Calculated properties

| formula | symmetry | system | lab value | theory | remark | result |
|---|---|---|---|---|---|---|
| hcp Ru | P6<sub>3</sub>/mmc, no. 194 | - | shear modulus 173 GPa (hcp, 298 K, annealed), Young's modulus 414 GPa (static), Poisson's ratio 0.25 (hcp), C11 563 GPa, C12 187.3 GPa (hcp, single crystal, 173 K), C13 167.9 GPa (hcp, single crystal, 173 K) | HSE06+D3 | - | isotropic shear modulus 255 GPa; isotropic Young's modulus 631 GPa; isotropic Poisson's ratio 0.236; elastic constant C11 731 GPa; elastic constant C12 229 GPa; elastic constant C13 211 GPa |
| rock-salt HfC | Fm-3m | - | - | BLYP | - | volume 13.0 Å³/atom |
| argyrodite-type Ag<sub>8</sub>SiS<sub>6</sub> | Pna2<sub>1</sub>, no. 33 | - | - | LAK | - | formation energy -0.38 eV/atom |
| Er | P6<sub>3</sub>/mmc, no. 194 | - | shear modulus 28.3 GPa (CRC handbook value), Young's modulus 73.3 GPa (hcp), Poisson's ratio 0.237 (hcp, 300 K), C11 83.67 GPa (hcp, 300 K), C12 29.4 GPa (295 K, measured values compiled by Hearmon), C13 22.7 GPa (hcp, single crystal, 298 K, adiabatic) | r²SCANh | perhaps far from converged in the k-mesh | isotropic shear modulus 35.3 GPa; isotropic Young's modulus 84.1 GPa; isotropic Poisson's ratio 0.191; elastic constant C11 96.5 GPa; elastic constant C12 31.3 GPa; elastic constant C13 14.2 GPa |
| Y-Sn compound Y<sub>5</sub>Sn<sub>3</sub> | P6<sub>3</sub>/mcm, no. 193 | - | formation enthalpy -582.4 kJ/mol (calorimetry) | HSE06+D3 | - | formation energy -0.98 eV/atom |
| alpha-NaVO<sub>3</sub> | - | - | NaVO3 (Cc): volume 13.74 Å³/atom (diffraction) | r²SCAN+rVV10 | - | volume 13.4 Å³/atom |
| rock-salt SnTe | - | - | formation enthalpy -61.1 kJ/mol (cubic) | PET-OMat (a learned potential that was trained on PBE), at its own relaxed structure and not DFT's | - | formation energy -0.30 eV/atom |
| Ti5Ge3 | P63/mcm | - | a = 7.56, c = 5.23 Å (D8_8) | PBE0 | - | lattice constant a 7.509 Å; lattice constant c 5.170 Å |
| rubidium indium sulfide RbInS<sub>2</sub> | C2/c, no. 15 | - | a = 11.065, b = 11.064, c = 15.58 Å (single crystal, 153 K, single-crystal X-ray diffraction, on the paper's own axes) | AM05 | - | lattice constant a 11.186 Å; lattice constant b 11.186 Å; lattice constant c 15.720 Å; cell angle β 100.27 degrees |
| Ag2 K1 S4 Sb1 | I-42m, no. 121 | - | - | HSEsol | - | formation energy -0.46 eV/atom |
| pyrochlore Y<sub>2</sub>Ti<sub>2</sub>O<sub>7</sub> | - | - | - | DFT-r2SCAN | - | highest phonon at Γ with LO-TO splitting 785 cm⁻¹ |
| K3Cu3Th2S7 | Cmcm | - | K3Cu3Th2S7 (Pbcn): volume 23.32 Å³/atom (273 K, diffraction) | MS2 | - | volume 23.3 Å³/atom |
| kagome Fe<sub>3</sub>Sn<sub>2</sub> | - | - | - | DFT-r2SCAN | - | formation energy 0.07 eV/atom |
| hcp Y | P63/mmc | - | longitudinal speed of sound 4280 m/s (α), transverse speed of sound 2420 m/s (α), Debye temperature 214 K (298 K, calorimetric) | SCAN | - | longitudinal speed of sound 4.19 km/s; transverse speed of sound 2.50 km/s; Debye temperature 255 K |
| CaFeSi2O6 | C2/c | - | refractive index 1.73 (hedenbergite, at 589 nm, single value), size of the birefringence 0.025 (hedenbergite, single crystal, at 589 nm, natural mineral, gamma minus alpha) | revPBE+D3 | of the electrons alone, at long wavelengths | refractive index 4.62; birefringence 5.62 |
| portlandite (Ca(OH)<sub>2</sub>) | - | - | shear modulus 20.9 GPa (single crystal, Brillouin scattering), Young's modulus 52.2 GPa (single crystal, Brillouin scattering), Poisson's ratio 0.305, C11 102.8 GPa (single crystal, Brillouin scattering), C12 30.2 GPa (single crystal, Brillouin scattering), C13 8.9 GPa (single crystal, Brillouin scattering) | vdW-DF2 | - | isotropic shear modulus 20.4 GPa; isotropic Young's modulus 50.8 GPa; isotropic Poisson's ratio 0.243; elastic constant C11 100 GPa; elastic constant C12 30.7 GPa; elastic constant C13 10.4 GPa |
| RbBa2P5O15 | Pc | - | - | r²SCAN0 | - | computed least direct gap 8.35 eV |
| B2 CsBr | - | structure from r2SCAN with the rVV10 vdW correction | band gap 7.3 eV (CsCl type, mostly low-temperature values) | DFT-HSE06 | - | computed band gap 5.78 eV |
| BaMgF4 | Cmc21 | - | - | DFT-HSE06 | - | formation energy -3.87 eV/atom |
| kagome-staircase Ni<sub>3</sub>V<sub>2</sub>O<sub>8</sub> | - | - | - | HSEsol | - | isotropic shear modulus 75.2 GPa; isotropic Young's modulus 194 GPa; isotropic Poisson's ratio 0.288; elastic constant C11 243 GPa; elastic constant C12 103 GPa; elastic constant C13 97.6 GPa |
| cubic Cs<sub>2</sub>AgBiBr<sub>6</sub> | - | - | highest zone-centre phonon 177 cm⁻¹ (by Raman spectroscopy, on a single crystal) | revPBE | without LO-TO splitting | highest zone-center phonon 149 cm-1 |
| wurtzite ZnO | P63mc | on the r2SCAN structure | electronic permittivity 3.75 (wurtzite) | r²SCAN with independent particles and HSE06's gap | - | electronic permittivity 3.77 |
| γ-Ge<sub>3</sub>N<sub>4</sub> | - | - | a = 8.213 Å (powder, X-ray diffraction) | vdW-DF2 | - | lattice constant a 8.511 Å |
| perovskite NdScO<sub>3</sub> | - | - | - | r²SCAN0 | - | bulk modulus 183 GPa |